First-principles data

PBEsol run on Cd3HgZn2Te6 (Pm), P substituting for Te (next to 1 Cd and 3 Zn), 1 in 12 finished: substitution energy = 1.18 eV
PBEsol run on EuHg (Pm-3m) finished: volume = 27.4 Å³/atom [measured: volume 29.21 Å³/atom (diffraction)]
PBEsol run on Pt1 Se1 Te1 (P3m1), (11-20)-oriented surface, 7.9 Å slab finished: calculated band gap = 0.00 eV
PET-OMat-S (machine-learned potential) run on Co2Al3Ga (Pn-3m) finished: volume = 15.1 Å³/atom
mTASK run on UN2 (Fm-3m), (111) surface, 15.1 Å film finished: ionization potential = 5.06 eV
AM05 run on C1 Mg1 Ti2 (R-3m), (11-20)-oriented surface, 4.6 Å slab (remark: doubtful: it includes the strain energy of another functional's geometry) finished: surface energy = 2.33 J/m2
MS0 run on Ge2 I6 Mg1 (C2/m) finished: electron effective mass = 0.50 m_e
SG4 run on Ge1 In1 Te3 (P-31m), atomically thin sheet, 2 layers thick finished: calculated band gap = 0.71 eV
r2SCAN+SOC run on Ga2 In1 Pd8 (Immm), (001)-oriented surface, 18.2 Å slab finished: work function = 4.84 eV
PET-MAD-S 1.6+D3(BJ) (machine-learned potential) run on chalcopyrite AgGaSe2, Cd-for-Ag substitution, 1 out of 10 finished: substitution energy = -0.57 eV
LDA run on As2 Ca1 Cu2 (P4/nmm), (100)-oriented surface, 8.2 Å slab (remark: doubtful: it includes the strain energy of another functional's geometry) finished: surface energy = 1.02 J/m2
PBEsol run on Be1 Cu1 Ga1 Se3 (Cm) finished: shear modulus (Hill average) = 35.47 GPa, Young's modulus (Hill average) = 91.71 GPa, Poisson's ratio (Hill average) = 0.293, longitudinal speed of sound in a polycrystal = 4.806 km/s, transverse speed of sound in a polycrystal = 2.601 km/s
PBEsol run on Mg5 O6 V1 (C2/m) (remark: doubtful) finished: hole mass (harmonic mean over directions) = 4.815 m_e
r2SCAN run on Hf1 In4 Mg3 (C2/m), Zn-for-Mg substitution (next to 4 Hf and 8 In), 1 out of 12 finished: substitution energy = 0.13 eV
PBEsol run on Mn2Ag2AsS6 (C2/m) (remark: not the ground state) finished: lowest optical phonon at the zone centre (negative if imaginary) = 14.05 cm⁻¹
r2SCAN run on B2 Co2 Hf1 (I4/mmm), F-for-B substitution, 1 out of 10 finished: lattice constant a = 3.436 Å, lattice constant c = 8.662 Å, mean distance from the doped site to its 5 nearest neighbours = 2.364 Å, change in volume per atom = 2.253 %
MS0 run on Al1 O6 Ta1 Zr1 (P42nm), (100)-oriented surface, 7.0 Å slab finished: ionization potential = 7.75 eV
PET-MAD-S 1.6 (machine-learned potential) run on Ba1 In2 Po4 (I422) finished: elastic constant C44 = 12.06 GPa, highest zone-centre vibration of the computed cell = 161.8 cm⁻¹, Poisson's ratio (Hill average) = 0.284, longitudinal speed of sound in a polycrystal = 2.239 km/s, transverse speed of sound in a polycrystal = 1.231 km/s, elastic Debye temperature = 119.0 K
LDA run on Cd8 O16 Ti3 Zr1 (P2) finished: calculated band gap = 1.73 eV
r2SCAN run on As1 Bi1 Ga2 Sn4 (I-4) finished: volume = 31.5 Å³/atom
HSE06 run on Mg2Sc2MnS6, (110) film, about 10 Å thick (on the ordered crystal's own axes) finished: magnetic moment = 0.45 μB/atom
HSE06 run on ZrTiFe2 (P4/mmm) (remark: doubtful: it includes the strain energy of another functional's geometry) finished: formation energy = 0.15 eV/atom
r2SCAN run on Al1 Pd4 Sc5 (P4/mmm), (110)-oriented surface, 4.6 Å slab finished: surface energy = 1.30 J/m2
r2SCAN run on Gd2 O7 Sn2 (Fd-3m) finished: largest spin moment on one atom = 6.751 μB [measured: ordered moment 6 μB (pyrochlore, for Gd, 0.1 K, powder neutron diffraction)]